## ordered In0.4Al0.6P0.4As0.6 (R3m), at 4 GPa
PBEsol+D3 results
volume: 22.7 Å³ per atom

## Al2O3 (R3m), +0.8% uniaxial strain along [0001]
LDA results
volume: 8.9 Å³ per atom
measured: unstrained Al2O3 (R-3c): volume = 8.48 Å³/atom (diffraction)

## anatase (TiO2), +0.75% biaxial strain in the (001) plane
GFN1-xTB (tight binding) results
volume: 10.2 Å³ per atom
measured: unstrained TiO2 (I41/amd): volume = 11.35 Å³/atom (298 K, diffraction)

## rutile-type TaO2, -0.5% biaxial strain in the (001) plane
r²SCAN results
volume: 11.7 Å³ per atom
measured: unstrained TaO2 (I41/a): volume = 11.31 Å³/atom (diffraction)

## TaNiAl2 (I4/mmm), at 4.5 GPa
RPBE results
volume: 14.6 Å³ per atom

## ordered Ga0.5Al0.5Sb (R3m)
PBE results
volume: 30.2 Å³ per atom

## ordered HfSe0.5S0.5 (Imm2)
PET-MAD-S 1.6 (machine-learned potential) results
volume: 18.1 Å³ per atom

## WSiO4 (Pnc2)
PBE results
volume: 9.5 Å³ per atom

## wurtzite CdSe (P63mc)
PBEsol results
volume: 28.3 Å³ per atom
measured: volume = 28.05 Å³/atom (diffraction)

## LaCo2B2 (I4/mmm), +0.8% biaxial strain in the (001) plane
LDA results
volume: 12.8 Å³ per atom

## LiGaTe2 (R-3m)
PBE results
volume: 25.0 Å³ per atom

## CaAgGe (P-62m), +0.5% biaxial strain in the (0001) plane
rSCAN results
volume: 21.5 Å³ per atom

## B2 NiGa (Pm-3m)
rev-vdW-DF2 results
volume: 12.1 Å³ per atom
measured: volume = 12.02 Å³/atom (diffraction)

## Ag2As2SnS6 (P-3)
rev-vdW-DF2 results
remark: doubtful: it relaxed to a cell whose proportions differ from the given one's by over 8%
volume: 22.0 Å³ per atom

## ordered Ge0.25Sn0.75S1.25Se0.75 (Pm), +1.6% biaxial strain in the (001) plane
PBE+D3(BJ) results
volume: 23.1 Å³ per atom

## MnFePtNi9 (P3m1), -2.4% biaxial strain in the (0001) plane
MACE-MPA-0 (machine-learned potential) results
volume: 11.3 Å³ per atom

## HfTaC2 (P4/mmm)
LDA results
volume: 11.3 Å³ per atom

## CdCr2S4 thiospinel
r²SCAN results
volume: 19.4 Å³ per atom
measured: volume = 19.05 Å³/atom (diffraction)

## ordered Hf0.25Ti0.75O2 (Immm), +0.75% biaxial strain in the (001) plane
PET-OMat-S (machine-learned potential) results
volume: 11.3 Å³ per atom

## CaZrNi2Pb (Cmmm), at 2 GPa
PBEsol results
volume: 18.1 Å³ per atom

## ilmenite-type LiNbO3
SevenNet-l3i5 (machine-learned potential) results
volume: 11.7 Å³ per atom
measured: volume = 11.26 Å³/atom (diffraction)

## ZrWB4 (P-6m2)
PBE results
volume: 10.1 Å³ per atom

## t-ZrO2, -2.4% biaxial strain in the (001) plane
CHGNet 0.3.0 (machine-learned potential) results
volume: 11.4 Å³ per atom
measured: unstrained ZrO2 (P42/nmc): volume = 11.16 Å³/atom (diffraction)

## SiGe (P63/mmc)
Tersoff (force field) results
volume: 21.3 Å³ per atom